PET-MAD-S 1.6 (machine-learned potential) predicts that c-In2O3 has a volume of 13 Å³ per atom. Experimentally, it has a volume of 12.94 Å³/atom (diffraction).

PBEsol predicts that ScInN2 in C2/m (+3% biaxial strain in the (001) plane) has a volume of 12 Å³ per atom.

PBE+D3 predicts that In3P2As in P3m1, No. 156 (ε_biax = +1% in the (0001) plane) has a volume of 27 Å³ per atom.

PBEsol predicts that Zr3GeSi2N8 in Pm, No. 6 has a volume of 13 Å³ per atom.

PBE gives CdZnSSe in P3m1, No. 156 a volume of 25 Å³ per atom.

LDA predicts that Ru2PtAg in P3m1 has a volume of 14 Å³ per atom.

rigid-ion Morse (force field) gives SnSi2O6 in C2/c, No. 15 (ε_biax = +0.5% in the (100) plane) a volume of 12 Å³ per atom.

SevenNet-0 (machine-learned potential) gives VCo2Ge in Fm-3m a volume of 12 Å³ per atom.

PBEsol predicts that Al2NP in P3m1, No. 156 (ε_biax = +1% in the (0001) plane) has a volume of 15 Å³ per atom.

PBE+D3(BJ) predicts that ZrS2 in P63mc has a volume of 22 Å³ per atom.

PET-OMat-S+D3(BJ) (machine-learned potential) predicts that B2AsSb in P3m1, No. 156 has a volume of 16 Å³ per atom.

PET-MAD-S 1.6 (machine-learned potential) predicts that B13N2 in R-3m, No. 166 (under 8 GPa pressure) has a volume of 7 Å³ per atom. Experimentally, B13N2 (R-3m) at ambient pressure has a volume of 7.00 Å³/atom (297 K, diffraction).

r²SCAN predicts that HfZrCN in P4/mmm, No. 123 has a volume of 12 Å³ per atom.

PBE+U predicts that Ni2Sn2O7 in Fd-3m, No. 227 has a volume of 11 Å³ per atom.

CHGNet 0.3.0+D3(BJ) (machine-learned potential) predicts that AlBNP in P-6m2, No. 187 (-2% [11-20] uniaxial strain) has a volume of 15 Å³ per atom.

MEAM (force field) gives PtCu in Amm2, No. 38 a volume of 14 Å³ per atom.

WC predicts that Y2O3 in R-3c, No. 167 (ε_biax = -1.6% in the (11-20) plane) has a volume of 14 Å³ per atom. Experimentally, unstrained Y2O3 (Ia-3) has a volume of 14.89 Å³/atom (diffraction).

r²SCAN predicts that Ge3C in P3m1 has a volume of 17 Å³ per atom.

PBEsol predicts that MgCd3Zn2S6 in P3m1, No. 156 has a volume of 23 Å³ per atom.

PBE gives GeSb2Se4 in I-4m2, No. 119 (under 2 GPa pressure) a volume of 26 Å³ per atom.

LDA predicts that Ti2Nb3N5 in P-6m2, No. 187 (ε_biax = -0.8% in the (0001) plane) has a volume of 10 Å³ per atom.

PBEsol predicts that InAlB2Sb4 in Cm, No. 8 has a volume of 24 Å³ per atom.

PBEsol predicts that BaPbTi2O6 in P4/mmm, No. 123 has a volume of 12 Å³ per atom.

PBE predicts that Pb2Hf2N3F3 in Pmmm, No. 47 (under 8 GPa pressure) has a volume of 14 Å³ per atom.

LDA gives WNb in Pm-3m, No. 221 a volume of 16 Å³ per atom.

PBE gives SrHfSb2Se2 in P4mm, No. 99 a volume of 26 Å³ per atom.

r²SCAN predicts that rock-salt LaS in Fm-3m has a volume of 25 Å³ per atom. Experiment gives it a volume of 25.08 Å³/atom (diffraction).

MACE-MPA-0 (machine-learned potential) gives NaGa4 in I4/mmm, No. 139 (ε_biax = -3.6% in the (001) plane) a volume of 20 Å³ per atom. As measured, unstrained NaGa4 (I4/mmm) has a volume of 19.96 Å³/atom (diffraction).

PW91 gives ZnGeN2 in R3m, No. 160 (ε_biax = +0.8% in the (0001) plane) a volume of 12 Å³ per atom. Measurements on unstrained ZnGeN2 (Pna21) find a volume of 11.40 Å³/atom (diffraction).

vdW-DF-cx predicts that trigonal Se in P3221, No. 154 (ε_biax = -1.6% in the (10-10) plane) has a volume of 24 Å³ per atom. As measured, unstrained Se (P3121) has a volume of 26.10 Å³/atom (diffraction).

PBEsol+D3 gives Na3AsS4 in I-43m, No. 217 a volume of 21 Å³ per atom.

rSCAN gives CoAgNi in P3m1, No. 156 (remark: doubtful) a volume of 13 Å³ per atom.